DFT results

| Formula | Space group | Case | Theory | V/N [Å³/atom] | observed |
|---|---|---|---|---|---|
| triclinic KAsSeS | P1 | - | rev-vdW-DF2 | 28.7 | - |
| Ti2O3 | C2/c | - | r²SCAN+U+rVV10 | 10.6 | Ti2O3 (R-3c): volume = 10.44 Å³/atom (diffraction) |
| SrTaF7 | P21/m | - | r²SCAN | 13.1 | - |
| cubic ZnV6P | Pm-3 | - | PBE | 13.0 | - |
| orthorhombic IrNb3B4 | Pmmm | - | PBE | 11.0 | - |
| monoclinic ThCl2F2 | P2_1/m | - | r²SCAN+rVV10 | 19.6 | - |
| Li3NbS4 | I-43m | - | HSEsol | 16.5 | - |
| monoclinic SbBO3 | P2_1/c | no spin | r²SCAN | 14.4 | - |
| rhombohedral Ca2LiIO6 | R-3 | - | PBE | 12.2 | - |
| BaSO4 | P-1 | - | r²SCAN | 14.3 | BaSO4 (Pnma): volume = 14.44 Å³/atom (293 K, diffraction) |
| orthorhombic PtMo4B4 | P222_1 | - | PBE | 11.0 | - |
| orthorhombic In4Rh2Zr5 | Pbam | - | r²SCAN | 20.6 | volume = 20.23 Å³/atom (diffraction) |